First-principles data

We ran PBE+D3(BJ) on Li2PNbS6 in R3 (-1% uniaxial deformation along [1-100]) and found that its lattice constant a is 6.099 Å, its lattice constant c is 17.92 Å, its density is 2.830 g/cm³, its mean distance to the nearest neighbour is 2.171 Å, its shortest distance from Li to its first shell of neighbours is 2.389 Å and its longest distance from Li to its first shell of neighbours is 2.430 Å.
When Co2Ni2B3 in C2/c is calculated with DFT (PBE), the lattice constant a is 6.302 Å, the lattice constant b is 4.901 Å, the lattice constant c is 7.720 Å and the β of the conventional cell is 100.2 °.
We ran DFT (PBEsol) on PdNi3Ge2Si2 in Pm (-1.5% biaxial strain in the (001) plane) and found that its lattice constant a is 5.273 Å, its lattice constant b is 3.351 Å, its lattice constant c is 5.890 Å, its density is 7.722 g/cm³, its mean distance to the nearest neighbour is 2.321 Å and its shortest distance from Si to its first shell of neighbours is 2.226 Å.
When RuTiCN in P63mc is calculated with r2SCAN meta-GGA, the lattice constant a is 2.972 Å, the lattice constant c is 11.15 Å, the density is 6.812 g/cm³, the mean distance to the nearest neighbour is 1.989 Å, the shortest distance from C to its first shell of neighbours is 2.022 Å and the longest distance from C to its first shell of neighbours is 2.339 Å.
When fcc La is calculated with DFT (PBE), the lattice constant a is 5.279 Å, the density is 6.271 g/cm³ and the mean distance to the nearest neighbour is 3.733 Å. In experiments on it, a = 5.303 Å (β, fcc, above 310 C) and the density is 6.166 g/cm³ (fcc).
When Ba2GdSbO6 in Fm-3m is calculated with PBE+U, the lattice constant a is 8.570 Å. Experimentally, it has a = 8.488 Å.
We ran DFT (PBEsol) on Nb (pressurized to 4 GPa) and found that its lattice constant a is 3.243 Å, its density is 9.043 g/cm³, its mean distance to the nearest neighbour is 2.809 Å, its shortest distance from Nb to its first shell of neighbours is 2.809 Å, its longest distance from Nb to its first shell of neighbours is 2.809 Å and its change in volume is -2.091 %. Experiment gives Nb (Im-3m) at ambient pressure a = 3.3 Å (293 K, X-ray diffraction). Experiment gives Nb (bc cubic, Im-3m) at ambient pressure a density of 8.57 g/cm³ (293 K).
When ordered Mg0.5Zn0.5O in P3m1 is calculated with r2SCAN meta-GGA, the lattice constant a is 3.261 Å, the lattice constant c is 5.128 Å, the density is 4.278 g/cm³ and the mean distance to the nearest neighbour is 1.971 Å.
We ran r2SCAN meta-GGA on Hf3TiAl2C2 in P-3m1 and found that its lattice constant a is 3.215 Å, its lattice constant c is 28.36 Å, its density is 8.650 g/cm³, its mean distance to the nearest neighbour is 2.398 Å, its shortest distance from Ti to its first shell of neighbours is 2.156 Å and its longest distance from Ti to its first shell of neighbours is 2.156 Å.
When CdPSe3 in R-3 ((0001) biaxial strain, ε = -1%) is calculated with r2SCAN+D3(BJ), the lattice constant a is 6.452 Å, the lattice constant c is 20.26 Å, the density is 5.187 g/cm³, the mean distance to the nearest neighbour is 2.307 Å, the shortest distance from Cd to its first shell of neighbours is 2.801 Å and the longest distance from Cd to its first shell of neighbours is 2.845 Å. Experiment gives unstrained CdPSe3 (rhombohedral, R-3) a density of 5.03 g/cm³ (experimental density). Experiment gives unstrained CdPSe3 (R-3) a = 6.51 Å.
We ran DFT-LDA on SiGe in Cm (+3% uniaxial strain along [100]) and found that its lattice constant a is 14.91 Å, its lattice constant b is 3.872 Å, its lattice constant c is 9.199 Å, its density is 3.934 g/cm³, its mean distance to the nearest neighbour is 2.375 Å and its shortest distance from Si to its first shell of neighbours is 2.331 Å.
We ran DFT (PBEsol) on NbGa3 in I4/mmm (pressurized to 5 GPa) and found that its lattice constant a is 3.733 Å, its lattice constant c is 8.570 Å, its density is 8.398 g/cm³, its mean distance to the nearest neighbour is 2.640 Å, its shortest distance from Ga to its first shell of neighbours is 2.640 Å and its longest distance from Ga to its first shell of neighbours is 2.842 Å. As measured, NbGa3 (I4/mmm) at ambient pressure has a = 3.803 Å.
We ran DFT (PBE) on Na2CoGaO4 in P-3m1 (at 20 GPa) and found that its lattice constant a is 2.874 Å, its lattice constant c is 10.14 Å, its density is 5.463 g/cm³, its mean distance to the nearest neighbour is 2.021 Å, its shortest distance from Co to its first shell of neighbours is 1.916 Å and its longest distance from Co to its first shell of neighbours is 1.916 Å.
We ran PBE+D3(BJ) on BiSbTe3 in Cm and found that its lattice constant a is 15.39 Å, its lattice constant b is 4.276 Å, its lattice constant c is 9.673 Å, its density is 7.465 g/cm³, its mean distance to the nearest neighbour is 2.943 Å and its β of the conventional cell is 94.16 °.
When Ti2SnO6 in C2 (-1% biaxial strain in the (001) plane) is calculated with r2SCAN meta-GGA, the lattice constant a is 9.662 Å, the lattice constant b is 5.338 Å, the lattice constant c is 6.065 Å, the density is 3.296 g/cm³, the mean distance to the nearest neighbour is 1.824 Å and the shortest distance from O to its first shell of neighbours is 1.805 Å.
We ran PBE+D3(BJ) on AlYO3 in P3m1 and found that its lattice constant a is 3.318 Å, its lattice constant c is 6.313 Å, its density is 4.520 g/cm³ and its mean distance to the nearest neighbour is 1.963 Å. In the lab, AlYO3 (perovskite, Pnma) shows a density of 5.35 g/cm³ (from unit-cell volume).
When WMo6CrN8 in Pm ((001) biaxial strain, ε = +1%) is calculated with DFT-LDA, the lattice constant a is 4.897 Å, the lattice constant b is 2.827 Å, the lattice constant c is 11.11 Å, the density is 9.970 g/cm³, the mean distance to the nearest neighbour is 2.112 Å and the shortest distance from N to its first shell of neighbours is 2.057 Å.
When PtNi3GeSi3 in Pm (at 3 GPa) is calculated with DFT (PBEsol), the lattice constant a is 5.222 Å, the lattice constant b is 3.428 Å, the lattice constant c is 5.698 Å, the density is 8.597 g/cm³, the mean distance to the nearest neighbour is 2.308 Å and the shortest distance from Pt to its first shell of neighbours is 2.357 Å.
When hcp Ti ((0001) biaxial strain, ε = +2.4%) is calculated with DFT (PBEsol), the lattice constant a is 2.966 Å, the lattice constant c is 4.490 Å, the density is 4.646 g/cm³, the mean distance to the nearest neighbour is 2.824 Å, the shortest distance from Ti to its first shell of neighbours is 2.824 Å and the longest distance from Ti to its first shell of neighbours is 2.966 Å. In the lab, unstrained Ti (P63/mmc) shows a = 2.95, c = 4.683 Å (293 K) and a density of 4.5 g/cm³ (wire).
When AlB3N2P2 in P3m1 (pressurized to 0.5 GPa) is calculated with PBE+D3(BJ), the lattice constant a is 2.699 Å, the lattice constant c is 12.25 Å, the density is 3.209 g/cm³, the mean distance to the nearest neighbour is 1.731 Å, the shortest distance from B to its first shell of neighbours is 1.546 Å and the longest distance from B to its first shell of neighbours is 1.639 Å.
We ran DFT (PBEsol) on Pt2MnGa in Fm-3m and found that its lattice constant a is 6.134 Å, its density is 14.81 g/cm³ and its mean distance to the nearest neighbour is 2.656 Å. Measurements on it find a = 6.16 Å (L21, 298 K).
We ran DFT (PBE) on RbO in Immm and found that its lattice constant a is 4.264 Å, its lattice constant b is 6.064 Å, its lattice constant c is 7.192 Å, its density is 3.624 g/cm³ and its mean distance to the nearest neighbour is 2.190 Å. Measurements on RbO (Immm) find a = 4.201 Å (experimental cell quoted from Crystal Structures 1, on the paper's own axes) and a density of 3.8 g/cm³ (orthorhombic, 298 K).
When 1T-TaSe2 ((0001) biaxial strain, ε = -3%) is calculated with PBE+D3(BJ), the lattice constant a is 3.335 Å, the lattice constant c is 6.236 Å, the density is 9.369 g/cm³, the mean distance to the nearest neighbour is 2.579 Å, the shortest distance from Ta to its first shell of neighbours is 2.579 Å and the longest distance from Ta to its first shell of neighbours is 2.579 Å. Experimentally, unstrained TaSe2 (1T, P-3m1) has a density of 8.569 g/cm³. Experimentally, unstrained TaSe2 (P-3m1) has a = 3.475, c = 6.278 Å (powder XRD).
When BaH2 in Pnma (+1.2% uniaxial strain along [100]) is calculated with DFT (PBEsol), the lattice constant a is 6.712 Å, the lattice constant b is 4.097 Å, the lattice constant c is 7.687 Å, the density is 4.379 g/cm³, the mean distance to the nearest neighbour is 2.627 Å and the shortest distance from Ba to its first shell of neighbours is 2.552 Å. In experiments on BaH2 (Pnma), a = 6.81, b = 4.168, c = 7.87 Å (powder X-ray diffraction, on the paper's own axes). In experiments on unstrained BaH2 (Pnma), the density is 4.16 g/cm³.
When SrMn2As2 in P-3m1 is calculated with DFT (PBE), the lattice constant a is 4.221 Å, the lattice constant c is 7.283 Å, the density is 5.132 g/cm³, the mean distance to the nearest neighbour is 2.582 Å, the shortest distance from Sr to its first shell of neighbours is 3.159 Å and the longest distance from Sr to its first shell of neighbours is 3.159 Å. When SrMn2As2 (P-3m1) is measured, a = 4.306, c = 7.315 Å (X-ray diffraction).
When Pt2Ni2GeSi3 in Pm is calculated with DFT (PBEsol), the lattice constant a is 5.399 Å, the lattice constant b is 3.517 Å, the lattice constant c is 5.801 Å, the density is 10.02 g/cm³, the mean distance to the nearest neighbour is 2.372 Å and the β of the conventional cell is 90.51 °.
We ran DFT (PBE) on NiCu in Cmmm (at 3 GPa) and found that its lattice constant a is 2.603 Å, its lattice constant b is 4.136 Å, its lattice constant c is 4.152 Å, its density is 9.082 g/cm³, its mean distance to the nearest neighbour is 2.444 Å and its shortest distance from Ni to its first shell of neighbours is 2.444 Å.
When ScCd3Ag4 in Im-3m is calculated with DFT (PBE), the lattice constant a is 6.800 Å, the density is 8.594 g/cm³ and the mean distance to the nearest neighbour is 2.945 Å.
When pre-perovskite PbTiO3 in I4/m ((001) biaxial strain, ε = +0.75%) is calculated with DFT (PBE), the lattice constant a is 12.78 Å, the lattice constant c is 3.784 Å, the density is 6.519 g/cm³, the mean distance to the nearest neighbour is 1.932 Å, the shortest distance from O to its first shell of neighbours is 1.783 Å and the longest distance from O to its first shell of neighbours is 1.961 Å. When unstrained PbTiO3 (I4/m) is measured, a = 12.385, c = 3.82 Å (293 K, synchrotron powder diffraction). When unstrained PbTiO3 (macedonite, tetragonal, P4mm) is measured, the density is 7.82 g/cm³ (natural mineral).
We ran DFT (PBE) on KPdIn in F-43m (pressurized to 1.5 GPa) and found that its lattice constant a is 6.925 Å, its density is 5.208 g/cm³ and its mean distance to the nearest neighbour is 2.998 Å.
We ran DFT (PBEsol) on Mo2BC in I-4m2 and found that its lattice constant a is 3.100 Å, its lattice constant c is 16.42 Å, its density is 9.043 g/cm³, its mean distance to the nearest neighbour is 2.073 Å, its shortest distance from Mo to its first shell of neighbours is 2.282 Å and its longest distance from Mo to its first shell of neighbours is 2.446 Å. In the lab, Mo2BC (Cmcm) shows a density of 8.74 g/cm³ (from unit cell).
When KNaTa2O6 in P4/mmm is calculated with DFT (PBEsol), the lattice constant a is 3.965 Å, the lattice constant c is 7.928 Å, the density is 6.926 g/cm³ and the mean distance to the nearest neighbour is 2.141 Å.